First-principles data

Task: estimate the PET-OMAD-S (machine-learned potential) result for TaNbPSbS2 (space group #6) (2:2 superlattice).
Answer: volume 18.7 Å^3/atom

Experimentally, CuScO2 (P63/mmc) has a volume of 12.78 Å³/atom (200 K, diffraction).
Task: estimate the DFT-PBEsol result for 2H-CuScO2.
Answer: volume 12.5 Å^3/atom

Task: estimate the DFT-PBE result for ordered LiTa0.5Nb0.5O3 (space group #146) (1:1 superlattice).
Answer: volume 10.8 Å^3/atom

Experimentally, NiGe (Pnma) has a volume of 13.40 Å³/atom (diffraction).
Task: estimate the MACE-MPA-0 (machine-learned potential) result for orthorhombic NiGe.
Answer: volume 13.7 Å^3/atom

Q: What does MACE-MPA-0 (machine-learned potential) give for ordered In0.25Ga0.25Al0.5N (space group #156) (2:2 superlattice)?
A: The volume is 12.2 Å^3/atom.

Task: estimate the PET-OMat-S (machine-learned potential) result for ordered Mn3In0.5Ga0.5C (space group #225) (1:1 superlattice).
Answer: volume 11.5 Å^3/atom

Q: What does DFT-PBEsol give for ordered CdS0.5Te0.25Se0.25 (space group #115) (3:3 superlattice)?
A: The volume is 27.9 Å^3/atom.

Q: What does EAM (force field) give for intermetallic Au2Pd3 (space group #71)?
A: The volume is 15.6 Å^3/atom.

Task: estimate the DFT-PBEsol result for ordered Ga0.5Al0.5Sb0.5As0.5 (space group #8) (2:2 superlattice).
Answer: volume 25.8 Å^3/atom

Q: What does DFT-PBE give for full-Heusler Co2MnSb?
A: The volume is 13.6 Å^3/atom.

In the lab, BaO2 (I4/mmm) shows a volume of 16.52 Å³/atom (diffraction).
Q: What does PBE+D3 give for tetragonal BaO2 (space group #139)?
A: The volume is 16.9 Å^3/atom.

Task: estimate the DFT-r2SCAN result for Li4Ag2BiSb (space group P-4m2) (2 + 2 superlattice).
Answer: volume 18.7 Å^3/atom

Q: What does DFT-PBE give for ordered SnPbSeTe0.5S0.5 (space group #123) (3:3 superlattice)?
A: The volume is 29.7 Å^3/atom.

Task: estimate the DFT-PBE result for Hf4H7O (space group P-43m).
Answer: volume 9.2 Å^3/atom

Q: What does DFT-PBE give for intermetallic Al2MnNi (space group #123)?
A: The volume is 12.6 Å^3/atom.

Task: estimate the DFT-PBEsol result for intermetallic AgCu3Ni2Al2 (space group #25).
Answer: volume 12.3 Å^3/atom

Q: What does DFT (LDA) give for ZrClF (space group P63/mmc)?
A: The volume is 21.3 Å^3/atom.

Task: estimate the DFT-r2SCAN result for ordered In0.5Ga0.5Sb (space group #156) (2:2 superlattice).
Answer: volume 32.1 Å^3/atom

In the lab, Fe (Im-3m) shows a volume of 11.73 Å³/atom (diffraction).
Q: What does WC give for bcc Fe?
A: The volume is 10.9 Å^3/atom.

In the lab, MgCuSb (F-43m) shows a volume of 19.55 Å³/atom (diffraction).
Task: estimate the SCAN result for half-Heusler MgCuSb.
Answer: volume 19.4 Å^3/atom

Q: What does MACE-MPA-0 (machine-learned potential) give for SrBaHfSnO6 (space group #99) (1:1 superlattice)?
A: The volume is 14.4 Å^3/atom.

Task: estimate the DFT-PBE result for the titanium tungsten oxide TiWO4 (space group #113) (2:2 superlattice).
Answer: volume 11.2 Å^3/atom

Task: estimate the DFT-PBE result for ordered Ta0.5Nb0.5As0.5P0.5 (space group #31) (2:2 superlattice).
Answer: volume 16.8 Å^3/atom

Task: estimate the DFT-r2SCAN result for Ru2ZnGe (space group P4/mmm).
Answer: volume 13.5 Å^3/atom

Q: What does DFT-PBEsol give for the cesium potassium platinum carbide CsKPtC2 (space group #10) (1:1 superlattice)?
A: The volume is 26.2 Å^3/atom.

Q: What does MACE-MPA-0+D3(BJ) (machine-learned potential) give for ordered W0.5Mo0.5STe (space group #156)?
A: The volume is 20.9 Å^3/atom.

Q: What does DFT-PBEsol give for ordered AlP0.5As0.25Sb0.25 (space group #8)?
A: The volume is 23.1 Å^3/atom.

Experimentally, WO2 (P21/c) has a volume of 11.09 Å³/atom (diffraction).
Q: What does PBE+D3(BJ)-ATM give for rutile WO2 (space group #136)?
A: The volume is 11.1 Å^3/atom.

Q: What does PET-OMat-S (machine-learned potential) give for intermetallic NiNbMo2 (space group #225)?
A: The volume is 15.2 Å^3/atom.

Measurements on LiNbO3 (R3c) find a volume of 10.62 Å³/atom (300 K, diffraction).
Q: What does DFT-PBE give for rhombohedral LiNbO3 (space group #161)?
A: The volume is 10.9 Å^3/atom.

Q: What does DFT-r2SCAN give for intermetallic NbWRe (space group #65) (1:1 superlattice)?
A: The volume is 16.1 Å^3/atom.

Task: estimate the DFT (LDA) result for ZrSnSe2S2 (space group #156) (4:4 superlattice).
Answer: volume 23.0 Å^3/atom